Simulation summary

the Cs-Rb-Li-Bi compound CsRbLiBi (space group #11) was studied in DFT (PBEsol) (remark: doubtful), where its ε(0) equals 12.8.

Within DFT (PBEsol), Sr3Al2As4 (space group C2/c) (+1.5% biaxial strain in the (100) plane, other dimensions held) (remark: doubtful) is found to have an ε(0) of 18.6.

Within DFT (PBEsol), potassium metaniobate (KNbO3) (space group #38) (biaxial ε_∥ = -0.8%, (010) plane) is found to have an ε(0) of 85.4. In experiments on unstrained KNbO3 (Amm2), the static permittivity is 700 (293 K, approximate value).

indium gallium yttrium nitride (InGaY2N4) (space group #160) was studied in DFT (PBEsol) (remark: doubtful), where its ε(0) equals 13.9.

Ba2HFCl2 (space group #115) was studied in r2SCAN meta-GGA, where its ε(0) equals 8.4.

Within DFT (PBEsol), La2S2Se (space group #71) is found to have an ε(0) of 13.6.

Li3YSc2S3Te3 (space group P31m) was studied in DFT (PBEsol), where its ε(0) equals 14.7.

Ca5B3O9F (space group #8) (at p = 2 GPa) was studied in r2SCAN meta-GGA, where its ε(0) equals 10.8.

Al2GeO5 (space group Cmcm) was studied in r2SCAN meta-GGA, where its ε(0) equals 11.7.

Within r2SCAN meta-GGA, TeSe3O12 (space group #3) (strained +3% in shear between [001] and [010]) is found to have an ε(0) of 12.8.

Within r2SCAN meta-GGA, cubic calcium difluoride (-2% [110] uniaxial strain) is found to have an ε(0) of 7.1. Experimentally, CaF2 (Fm-3m) has a static permittivity of 6.8 (at 300 K, by the method of substitution, on single crystals).

Within DFT (PBEsol), Mg3Zn2S3Se2 (space group #160) (at p = 2 GPa) is found to have an ε(0) of 7.8.

Within r2SCAN meta-GGA, Rb6Au4BrCl (space group #139) is found to have an ε(0) of 8.1.

Within DFT (PBEsol), potassium aluminum sulfide (KAlS2) (space group #119) is found to have an ε(0) of 8.6.

LiAlO2 (space group I-42d) was studied in r2SCAN+D3(BJ), where its ε(0) equals 5.7.

BeNaAgSiSe4 (space group I-4) was studied in DFT (PBEsol), where its ε(0) equals 9.6.